DFT results

Formula & Symmetry & Case & Theory & Volume per atom [A^3/atom] & experiment \\
\hline
MgZr3N4 & I4/mmm & - & OFR2 & 11.6 & - \\
hexagonal Ti3Ir2NiAl3 & P-62m, No. 189 & (0001)-plane biaxial strain: +1.5% & MACE-MPA-0 (machine-learned potential) & 15.0 & - \\
trigonal RbMoSeO6 & P312, No. 149 & under uniaxial strain of +2% in the [11-20] direction & PET-OMat-S (machine-learned potential) & 16.5 & - \\
Ag2HgBr2I2 & P1 & +0.75% biaxial strain in the (010) plane & AM05 & 35.1 & - \\
KTlS5 & Cm & - & DFT-PBEsol & 25.8 & - \\
SC16 aluminium arsenide & - & - & DFT-PBEsol & 20.9 & AlAs (F-43m): volume = 22.67 Å³/atom (diffraction) \\
trigonal ordered ZnSe0.25Te0.75 & P3m1, No. 156 & - & PET-OMat-S (machine-learned potential) & 28.1 & - \\
Be2Cd2STe3 & P-4m2 & - & DFT-PBEsol & 25.3 & - \\
rhombohedral caesium triiodide & R-3m, No. 166 & - & r2SCAN+rVV10+SOC & 45.5 & CsI3 (Pnma): volume = 47.45 Å³/atom (diffraction) \\
ScRhCu4 & F-43m & - & SCAN & 13.1 & - \\
tetragonal TiTa2Mn3 & P4/mmm, No. 123 & - & DFT-PBEsol & 13.5 & - \\
Ca2HgNP & P4/mmm & - & DFT-PBEsol & 19.4 & - \\
tetragonal Cr2Pd & P4/nmm, No. 129 & pressurized to 2 GPa & r2SCAN+rVV10+SOC & 12.4 & - \\
cubic TiMnCoGe & F-43m, No. 216 & - & PET-OMat-S (machine-learned potential) & 12.3 & - \\
orthorhombic PtTe5 & Cmmm, No. 65 & - & optB88-vdW & 30.5 & - \\
triclinic Zn3Al & P-1, No. 2 & - & DFT-PBEsol & 14.8 & - \\
CdZnSeTe & P3m1 & - & B3LYP & 30.4 & - \\
hexagonal Zr6NiIn2 & P-62m, No. 189 & - & HSE12 & 21.6 & - \\
hexagonal WAl5 & P6322, No. 182 & - & DFT-PBEsol & 15.1 & - \\
trigonal NaCaLaBr6 & P3, No. 143 & (11-20)-plane biaxial strain: -1.5% & DFT-PBEsol & 26.8 & - \\
hexagonal Ni2GaGe & P63/mmc, No. 194 & - & MACE-MPA-0 (machine-learned potential) & 13.4 & - \\
tetragonal YPt2Si2 & I4/mmm, No. 139 & - & HISS & 16.9 & - \\
orthorhombic ordered Sc0.5In0.5N & Pmn21, No. 31 & - & DFT-r2SCAN & 15.0 & - \\
tetragonal In2PtAg & P4/mmm, No. 123 & - & optB88-vdW & 19.6 & - \\